First-principles data

Cu4Cd4AsP3 (P-43m, no. 215)
functional: r²SCAN
V/N: 18.3 Å³/atom

RbNaHI (P4mm, no. 99)
functional: PBE
remark: without LO-TO splitting
ω_max(Γ): 749 cm-1

berthierite (FeSb2S4), at 4 GPa
functional: LDA
V/N: 17.8 Å³/atom
experiment: FeSb2S4 (Pnma) at ambient pressure: volume 21.65 Å³/atom (diffraction)

Hf2ZrTiO8 (Pmm2)
functional: PBEsol
V/N: 10.6 Å³/atom

BaSrFeF6 (barium strontium iron fluoride) (Aea2, no. 41)
functional: PBE+U
largest local spin magnetic moment μ_spin: 3.780 μ_B

Ba (Im-3m)
functional: optB88-vdW
bulk modulus B: 9 GPa
experiment: bulk modulus 10.3 GPa (300 K)

BaCaZr2O6 (barium calcium zirconium oxide) (Fm-3m, no. 225)
functional: PBE
remark: doubtful
mass per unit volume: 5.156 g/cm³

Si3As4 (I-43d, no. 220)
functional: LDA
lowest optical-branch frequency at the BZ center (negative for an imaginary mode): 46.05 cm-1